Compound; Symmetry; System; experiment; Theory; Remark; Calculated band-gap energy [eV]
MoSSe; P3̄m1; -; MoSSe (Janus 1H monolayer, P3m1): optical gap 1.75 eV (monolayer, 77 K, photoluminescence); PBE; -; 0.16
Al₃CuNiIr(110); P4mm; 4.2 Å film; -; r2SCAN; -; 0.00
NiFeGeSi(100); P2₁; 13.6 Å film; -; PBE; doubtful; 0.00
ZrSiC₂(112̄0); R3m; 6.6 Å film; -; PBEsol; -; 0.68
rutile SnO₂(100); -; 9.7 Å film; bulk SnO2 (P42/mnm): band gap 3.6 eV (bulk); PBE; -; 1.51
NbSTe; R3m; nanosheet, 1 layer; -; PBEsol; -; 0.00
SnHfSe₄(001); I4₁/a; 13.7 Å film; -; PBEsol; -; 0.00
InI(001); Cmcm; 7.0 Å film; -; HSE06; -; 2.34
AsI₃; P3̄1m; -; AsI3 (R-3): band gap 2.08 eV (293 K, indirect, optical absorption); PBE+D3(BJ); -; 1.86
SnMg₂SiP₄; I4̄; -; -; PBE; -; 1.64
MgO; Fm3̄m; -; band gap 7.8 eV; HSE06@PBE; -; 6.47
Ge3Sn; P-3m1; (10-10) surface, 10.8 Å film, hydrogen-capped; -; PBE; -; 0.30
PbPTe₃; R3̄; nanosheet, 2 layers; -; HSE06@PBE; -; 1.46
α-Al2O3; R-3c; (10-11) surface, 6.0 Å film; bulk Al2O3 (α, R-3c): band gap 8.8 eV (direct); HSE06@PBE; -; 6.61
InSc₂YN₄(100); I4̄m2; 11.6 Å film; -; HSE06; -; 1.97
Si3Ge3N8; C2; -; -; r2SCAN; -; 3.55
cubic GaAs(110); -; 4.1 Å film; bulk GaAs (sphalerite, F-43m): band gap 1.43 eV (at Γ); MS2; -; 1.69
alpha-cristobalite SiO2; P43212; (001) surface, 15.5 Å film; bulk SiO2 (amorphous, fused silica): band gap 8.7 eV; HSE06@PBE; -; 5.80
PtGe₂(001); Pnnm; 5.8 Å film; bulk PtGe2 (Pnnm): band gap 0 eV (metallic, no gap); PBEsol; -; 0.00
GaSe; P6̄m2; nanosheet, 4 layers; GaSe (monolayer, P-6m2): band gap 3.5 eV (monolayer, film, scanning tunnelling spectroscopy); PBE+D3(BJ); -; 1.11
In₂O₃(100); C2/m; 12.9 Å film; bulk In2O3 (cubic, Ia-3): band gap 2.8 eV; PBE0+D3(BJ); -; 3.05
alpha-GeSe; -; nanosheet, 3 layers; GeSe (Pnma): band gap 1.26 eV (nanostructure, 4 layers, diffuse reflectance); HSE06@PBE; -; 1.40
TlCl(001); Fm3̄m; 6.5 Å film; bulk TlCl (cubic, Pm-3m): band gap 3.2 eV; WC; -; 3.35
chalcopyrite InAgS₂; I4̄2d; -; band gap 1.9 eV (chalcopyrite); PBEsol+D3(BJ); -; 0.18
rutile GeO2; P42/mnm; (101) surface, 9.6 Å film; bulk GeO2 (rutile, P42/mnm): band gap 4.68 eV; HSE06@PBE; -; 2.93
GeSiO4; Cmmm; (100) surface, 12.1 Å film; -; HSE06; -; 4.72
SnS₂(001); Fd3̄m; 7.9 Å film; bulk SnS2 (CdI2 type, berndtite, P-3m1): band gap 2.2 eV; PBE0@PBE; -; 2.56
Bi₂OS₂; -; nanosheet; -; PBEsol+D3(BJ); -; 1.93
HP3-SiS₂; -; -; -; GW (G₀W₀@PBE); -; 4.61
rock-salt SrO(110); Fm3̄m; 9.0 Å film; bulk SrO (Fm-3m): band gap 5.7 eV; LDA; -; 1.68
NiS; -; (001) thin film, about 14 Å thick, with O for the outermost S; -; PBEsol; -; 0.00
YLa(101̄0); P6₃/mmc; 6.4 Å film; bulk YLa (phase not stated): band gap 0 eV (a metal, no gap); PBE; -; 0.00